Calculated properties

compound	space group	system	functional	remark	result	lab value
AlBiS2(11-20) slab	R-3m	d_slab = 8.7 Å	r2SCAN+SOC	-	theoretical band-gap energy 0.00 eV	-
In4Ga3AlAs8	Pm	neutral Ga-on-As antisite (site 2 of 8), 32-atom cell, from the pure elements	PET-OMat-S+D3(BJ) (machine-learned potential)	-	energy of formation 1.72 eV	-
Sr2AuZn3	Fmmm	Cd-for-Zn substitution (CdZn) (site 2 of 2), 1 out of 18	DFT (r2SCAN)	-	lattice parameter along the a axis 8.558 Å; lattice constant b 9.067 Å; unit-cell edge length c 15.63 Å; average of the 3 shortest interatomic distances from the doping site 2.711 Å; per-atom volume change ΔV/V_0 0.865 %	-
KNa4I5	I4/mmm	-	DFT (r2SCAN)	-	formation energy per atom -1.63 eV atom⁻¹	-
TiRu2Ge(110) slab	Fm-3m	d_slab = 10.6 Å	hybrid DFT (HSE06)	-	vacuum work function 4.25 eV	-
DyNbO4(010) slab	C2/c	d_slab = 5.5 Å	DFT (r2SCAN)	-	surface energy σ 1.32 J m⁻²	-
HfSn2S3Se3	P3m1	As-for-S substitution (AsS) (site 2 of 3), 1 out of 12	rev-vdW-DF2	doubtful	total magnetization of the cell 0.334 Bohr magnetons; largest single-site spin moment (m_max) 0.055 Bohr magnetons	-
MgRh2Pt	P4/mmm	Ru-for-Rh substitution (RuRh), 1 out of 16	DFT (PBEsol)	-	D(E) averaged from about 0.4 eV below to about 0.4 eV above E_F 0.898 states/eV per atom	-
rhombohedral LaGaO3	R-3c	Er substituting for La, 1 in 6	DFT (r2SCAN)	doubtful	theoretical largest E_g near the Fermi energy 2.368 eV	undoped LaGaO3 (Pnma): band gap 4.4 eV
ThCrS3(001) slab	Pnma	d_slab = 5.8 Å	DFT (PBEsol)	not the ground state	nearest-neighbor distance averaged over all atoms 2.439 Å; film thickness measured between the outermost atomic centers 4.998 Å; shortest interatomic distance d_min 2.320 Å	-
HgPbGe4Se4Te2	Cm	-	DFT (PBEsol)	-	formation energy per atom -0.20 eV atom⁻¹	-
BeGeN2(100) slab	Pna2_1	d_slab = 10.3 Å	HISS	-	ionization energy 6.60 eV	-
TiAuZn2	-	(110)-oriented slab, around 9 Å in thickness	hybrid DFT (HSE06)	-	D(E) averaged from about 0.2 eV below to about 0.2 eV above E_F 0.406 states/eV per atom	-
chalcopyrite ZnSnAs2	I-42d	Se-for-As substitution (SeAs), 1 out of 16	hybrid DFT (HSE06)	doubtful: it includes the strain energy of another functional's geometry	substitution energy E_sub 0.38 eV	-
V3Si2	P4/mbm	(100) surface, 12.6 Å film	MS1	-	D(E) averaged from about 0.2 eV below to about 0.2 eV above E_F 0.655 states/eV per atom	-
Mg2Pd4In3(11-20) slab	P-3m1	d_slab = 4.5 Å	vdW-DF2	doubtful: it includes the strain energy of another functional's geometry	surface energy σ 0.43 J m⁻²	-